Simulation summary

compound & symmetry & experiment & theory & result \\
\hline
rubidium sodium thallium bromide (RbNa$_{2}$TlBr$_{6}$) & R3, no. 146 & - & r2SCAN+rVV10 shifted to the HSE06 gap & n(0) 1.88; optical dielectric constant 3.52; 589 nm refractive index 2.00; optical birefringence (λ → ∞) 0.003; birefringence value (Δn) at λ = 589 nm 0.001; photon energy hν at the 1 per micron onset of direct absorption 2.71 eV \\
C$_{19}$H$_{16}$N$_{2}$ & P$\bar{1}$, no. 2 & - & r2SCAN+rVV10 shifted to the HSE06 gap & n(0) 1.88; optical dielectric constant 3.54; 589 nm refractive index 1.97; optical birefringence (λ → ∞) 0.435; birefringence value (Δn) at λ = 589 nm 0.530; Abbe number 13 \\
triclinic CuWO4 & P-1 & electronic permittivity 4.5 (along c, fit to index dispersion from interference fringes) & r2SCAN shifted to the HSE06 gap & n(0) 2.25; optical dielectric constant 5.05; 589 nm refractive index 2.33; optical birefringence (λ → ∞) 0.282; birefringence value (Δn) at λ = 589 nm 0.339; Abbe number 20 \\
Al2SbP & I-42d & - & r2SCAN+rVV10 shifted to the HSE06 gap & n(0) 2.98; optical dielectric constant 8.85; 589 nm refractive index 3.30; optical birefringence (λ → ∞) 0.016; birefringence value (Δn) at λ = 589 nm 0.022; photon energy hν at the 1 per micron onset of direct absorption 2.83 eV \\
radium strontium phosphide (RaSrP$_{6}$) & Cm, no. 8 & - & r2SCAN shifted to the HSE06 gap & n(0) 3.11; optical dielectric constant 9.67; 589 nm refractive index 3.53; optical birefringence (λ → ∞) 0.512; birefringence value (Δn) at λ = 589 nm 0.407; photon energy hν at the 1 per micron onset of direct absorption 1.18 eV \\
GeAsTe$_{3}$ & P$\bar{3}$1m, no. 162 & - & r2SCAN+rVV10 shifted to the HSE06 gap & n(0) 4.51; optical dielectric constant 20.3; 589 nm refractive index 5.01; optical birefringence (λ → ∞) 0.588; birefringence value (Δn) at λ = 589 nm 0.287; photon energy hν at the 1 per micron onset of direct absorption 1.07 eV \\
potassium lithium plutonium chloride (KLiPu$_{2}$Cl$_{8}$) & P2/m, no. 10 & - & r2SCAN+rVV10 shifted to the HSE06 gap & n(0) 1.68; optical dielectric constant 2.81; 589 nm refractive index 1.70; optical birefringence (λ → ∞) 0.071; birefringence value (Δn) at λ = 589 nm 0.077; Abbe number 48 \\
beryllium zinc tin arsenide (BeZnSn$_{2}$As$_{4}$) & I$\bar{4}$, no. 82 & - & r2SCAN shifted to the HSE06 gap & n(0) 3.40; optical dielectric constant 11.5; 589 nm refractive index 4.16; optical birefringence (λ → ∞) 0.087; birefringence value (Δn) at λ = 589 nm 0.094; photon energy hν at the 1 per micron onset of direct absorption 1.25 eV \\
potassium manganese scandium selenide (K$_{3}$MnSc$_{3}$Se$_{8}$) & R$\bar{3}$m, no. 166 & - & r2SCAN+rVV10 shifted to the HSE06 gap & n(0) 2.78; optical dielectric constant 7.71; 589 nm refractive index 2.73; optical birefringence (λ → ∞) 0.515; birefringence value (Δn) at λ = 589 nm 0.273; photon energy hν at the 1 per micron onset of direct absorption 0.76 eV \\
BaPuO$_{4}$(OH)·H$_{2}$O & P$\bar{1}$, no. 2 & - & r2SCAN shifted to the HSE06 gap & n(0) 1.90; optical dielectric constant 3.63; 589 nm refractive index 1.96; optical birefringence (λ → ∞) 0.246; birefringence value (Δn) at λ = 589 nm 0.266; Abbe number 21 \\
KCuMgSe2 & P2/c & - & r2SCAN+rVV10 shifted to the HSE06 gap & n(0) 2.15; optical dielectric constant 4.63; 589 nm refractive index 2.25; optical birefringence (λ → ∞) 0.023; birefringence value (Δn) at λ = 589 nm 0.019; Abbe number 15 \\
lanthanum aluminum molybdenum oxide (La$_{3}$Al$_{2}$MoO$_{9}$) & P$\bar{3}$m1, no. 164 & - & r2SCAN+U shifted to the HSE06 gap & n(0) 2.25; optical dielectric constant 5.05; 589 nm refractive index 2.39; optical birefringence (λ → ∞) 0.005; birefringence value (Δn) at λ = 589 nm 0.005; photon energy hν at the 1 per micron onset of direct absorption 2.35 eV \\